First-principles data

[DFT-PBE] orthorhombic tridymite (silicon dioxide) [C222₁], -2% biaxial strain in the (001) plane: lattice constant a = 4.933 Å, unit-cell parameter b = 8.724 Å, lattice parameter c = 8.419 Å, D_calc = 2.203 g/cm^3, mean nearest-neighbour distance = 1.630 Å, smallest first-neighbour distance of oxygen = 1.625 Å [observed: SiO2 (C2221): a = 5.034, b = 8.755, c = 8.212 Å (diffraction, on the paper's own axes); unstrained SiO2 (α-tridymite, C2221): density 2.26 g/cm³ (natural mineral)]
[DFT-PBE] monoclinic MnSbSe₂I [C2/m], +1.5% biaxial strain in the (001) plane: lattice constant a = 13.69 Å, unit-cell parameter b = 4.122 Å, lattice parameter c = 10.11 Å, D_calc = 5.377 g/cm^3, mean nearest-neighbour distance = 2.694 Å, smallest first-neighbour distance of selenium = 2.635 Å [observed: MnSbSe2I (C2/m): a = 13.319, b = 4.036, c = 10.105 Å (153 K, X-ray diffraction, on the paper's own axes)]
[DFT-PBEsol] Pb3S2Se [P-3m1], -0.75% uniaxial strain along [11-20]: lattice constant a = 4.216 Å, lattice parameter c = 20.75 Å, D_calc = 7.986 g/cm^3, mean nearest-neighbour distance = 2.972 Å, smallest first-neighbour distance of lead = 2.950 Å, d_max from Pb to its first coordination shell = 3.036 Å
[DFT-PBE] rhombohedral LuCoMnO₄ [R3m], -3% biaxial strain in the (0001) plane: lattice constant a = 3.345 Å, lattice parameter c = 25.52 Å, D_calc = 7.106 g/cm^3, mean nearest-neighbour distance = 1.985 Å, smallest first-neighbour distance of oxygen = 1.932 Å, d_max from O to its first coordination shell = 2.001 Å
[DFT-PBE] tetragonal HoFeGa₃ [P4/mmm]: lattice constant a = 6.348 Å, lattice parameter c = 6.316 Å
[DFT-PBEsol] cubic NiPt [Pm-3m]: lattice constant a = 2.945 Å, D_calc = 16.50 g/cm^3, mean nearest-neighbour distance = 2.550 Å
[DFT-PBEsol] rhombohedral Cd₃ZnS₃Se [R3m]: lattice constant a = 8.143 Å, lattice parameter c = 10.03 Å, D_calc = 4.995 g/cm^3, mean nearest-neighbour distance = 2.422 Å
[DFT-PBEsol] tetragonal BaSrHf₂O₆ [P4/mmm], -1.2% uniaxial strain along [001]: lattice constant a = 4.134 Å, lattice parameter c = 8.150 Å, D_calc = 8.081 g/cm^3, mean nearest-neighbour distance = 2.216 Å, smallest first-neighbour distance of hafnium = 2.013 Å, d_max from Hf to its first coordination shell = 2.067 Å
[PBE+U] Ni5BiO8 [R-3m]: lattice constant a = 5.986 Å, lattice parameter c = 15.47 Å
[DFT-PBEsol] CuBiOTe [P4/nmm]: lattice constant a = 4.000 Å, lattice parameter c = 9.518 Å, D_calc = 9.075 g/cm^3, mean nearest-neighbour distance = 2.486 Å [observed: a = 4.039, c = 9.527 Å (293 K, neutron powder diffraction)]
[DFT-PBEsol] orthorhombic lanthanum cobalt oxide [Imma], -3% biaxial strain in the (010) plane: lattice constant a = 5.177 Å, unit-cell parameter b = 7.832 Å, lattice parameter c = 5.272 Å, D_calc = 7.638 g/cm^3, mean nearest-neighbour distance = 1.992 Å, smallest first-neighbour distance of cobalt = 1.868 Å [observed: unstrained LaCoO3 (R-3c): density 7280 kg/m³ (298 K, theoretical density from lattice constants)]
[PBE+U] monoclinic KFeTi₂F₁₁ [C2/m]: lattice constant a = 9.246 Å, unit-cell parameter b = 6.968 Å, lattice parameter c = 7.418 Å, conventional unit-cell parameter β = 115.0 °
[PBE+D3(BJ)] hexagonal WMoS₃Te [P-6m2]: lattice constant a = 3.227 Å, lattice parameter c = 25.11 Å, D_calc = 7.385 g/cm^3, mean nearest-neighbour distance = 2.487 Å
[DFT-PBE] monoclinic BaSrSb₄O₁₂ [P2/m]: lattice constant a = 5.374 Å, unit-cell parameter b = 9.311 Å, lattice parameter c = 5.676 Å, D_calc = 5.285 g/cm^3, mean nearest-neighbour distance = 2.093 Å, conventional unit-cell parameter β = 90.06 °
[DFT-r2SCAN] hcp elemental silver [P6₃/mmc], -1.5% biaxial strain in the (11-20) plane: lattice constant a = 2.890 Å, D_calc = 10.45 g/cm^3, out-of-plane strain normal to (11-20) = 1.712 % [observed: unstrained Ag (P63/mmc): a = 2.93, c = 4.79 Å (diffraction); unstrained Ag (cubic close-packed, Fm-3m): density 10.5 g/cm³]
[DFT (LDA)] monoclinic Pt₂S₂SeTe [Cm], -3% uniaxial strain along [100]: lattice constant a = 11.10 Å, unit-cell parameter b = 3.766 Å, lattice parameter c = 6.422 Å, D_calc = 9.756 g/cm^3, mean nearest-neighbour distance = 2.450 Å, smallest first-neighbour distance of tellurium = 2.621 Å
[DFT-PBEsol] BCT-zinc(II) oxide, +2% biaxial strain in the (001) plane: lattice constant a = 5.638 Å, lattice parameter c = 3.182 Å, D_calc = 5.343 g/cm^3, mean nearest-neighbour distance = 1.952 Å, smallest first-neighbour distance of zinc = 1.952 Å, d_max from Zn to its first coordination shell = 2.020 Å [observed: unstrained ZnO (zincite, P63mc): density 5.68 g/cm³ (from specific gravity)]
[DFT-PBEsol] orthorhombic PtAg₂H₂ [Immm], -0.75% uniaxial strain along [010]: lattice constant a = 2.896 Å, unit-cell parameter b = 3.776 Å, lattice parameter c = 10.38 Å, D_calc = 12.08 g/cm^3, mean nearest-neighbour distance = 1.781 Å, smallest first-neighbour distance of platinum = 1.682 Å
[DFT-PBEsol] orthorhombic CoZrN₂Cl [F222], +3.6% biaxial strain in the (001) plane: lattice constant a = 5.221 Å, unit-cell parameter b = 5.435 Å, lattice parameter c = 10.70 Å, D_calc = 4.674 g/cm^3, mean nearest-neighbour distance = 2.003 Å, smallest first-neighbour distance of cobalt = 1.772 Å
[DFT-PBEsol] orthorhombic BAlNSb [Pmm2], at 3 GPa: lattice constant a = 2.759 Å, unit-cell parameter b = 3.746 Å, lattice parameter c = 5.400 Å, D_calc = 5.165 g/cm^3, mean nearest-neighbour distance = 1.875 Å, smallest first-neighbour distance of nitrogen = 1.566 Å
[DFT-PBE] MoMn [R-3m] (remark: not the ground state): lattice constant a = 2.774 Å, lattice parameter c = 12.64 Å, D_calc = 8.920 g/cm^3, mean nearest-neighbour distance = 2.647 Å
[DFT-PBEsol] monoclinic AgCd₂GaO₄ [P2/m]: lattice constant a = 5.636 Å, unit-cell parameter b = 3.084 Å, lattice parameter c = 5.693 Å, D_calc = 7.871 g/cm^3, mean nearest-neighbour distance = 2.145 Å, conventional unit-cell parameter β = 96.05 °
[DFT-PBEsol] cubic iron palladium [Pm-3m] (remark: not the ground state): lattice constant a = 2.998 Å, D_calc = 9.998 g/cm^3, mean nearest-neighbour distance = 2.597 Å
[DFT-PBEsol] TiZr2TaSi4 [Pmm2]: lattice constant a = 3.716 Å, unit-cell parameter b = 7.623 Å, lattice parameter c = 4.583 Å, D_calc = 6.697 g/cm^3, mean nearest-neighbour distance = 2.660 Å
[DFT (LDA)] trigonal Mg₄SeTe₃ [P3m1], -0.5% biaxial strain in the (0001) plane: lattice constant a = 4.411 Å, lattice parameter c = 14.46 Å, D_calc = 3.811 g/cm^3, mean nearest-neighbour distance = 2.672 Å, smallest first-neighbour distance of selenium = 2.543 Å, d_max from Se to its first coordination shell = 2.626 Å
[DFT (LDA)] GaGeSbSe4 [I-4m2], at 3 GPa: lattice constant a = 5.413 Å, lattice parameter c = 10.43 Å, D_calc = 6.302 g/cm^3, mean nearest-neighbour distance = 2.632 Å, smallest first-neighbour distance of germanium = 2.676 Å, d_max from Ge to its first coordination shell = 2.710 Å
[DFT-PBE] Sc2O2Se [I4/mmm]: lattice constant a = 3.625 Å, lattice parameter c = 11.39 Å, D_calc = 4.459 g/cm^3, mean nearest-neighbour distance = 2.292 Å
[PBE+D3(BJ)] hexagonal MoReS₂Se₂ [P-6m2], at 6 GPa: lattice constant a = 3.167 Å, lattice parameter c = 11.66 Å, D_calc = 8.265 g/cm^3, mean nearest-neighbour distance = 2.440 Å, Mo-site bond length averaged over the 6 nearest neighbours = 2.497 Å
[DFT-PBE] monoclinic ScV₅Ge₅ [C2/m]: lattice constant a = 18.30 Å, unit-cell parameter b = 5.075 Å, lattice parameter c = 7.763 Å, conventional unit-cell parameter β = 115.0 °
[PBE+D3(BJ)] β-titanium tribromide, +3.6% biaxial strain in the (0001) plane: lattice constant a = 6.789 Å, lattice parameter c = 5.870 Å, D_calc = 4.076 g/cm^3, mean nearest-neighbour distance = 2.564 Å, smallest first-neighbour distance of titanium = 2.564 Å, d_max from Ti to its first coordination shell = 2.564 Å [observed: unstrained TiBr3 (P63/mcm): a = 6.595, c = 6.095 Å (powder); unstrained TiBr3 (phase not stated): density 4.24 g/cm³ (293 K, pycnometry)]
[DFT-PBE] tetragonal TiVO₄ [I-4m2], -2% biaxial strain in the (110) plane: lattice constant a = 3.774 Å, lattice parameter c = 9.385 Å, D_calc = 4.048 g/cm^3, mean nearest-neighbour distance = 1.923 Å, smallest first-neighbour distance of titanium = 1.930 Å, d_max from Ti to its first coordination shell = 2.011 Å
[DFT-PBEsol] Na3AlCSe [Ima2], -2% biaxial strain in the (001) plane: lattice constant a = 5.617 Å, unit-cell parameter b = 12.43 Å, lattice parameter c = 6.707 Å, D_calc = 2.652 g/cm^3, mean nearest-neighbour distance = 2.419 Å, smallest first-neighbour distance of selenium = 2.654 Å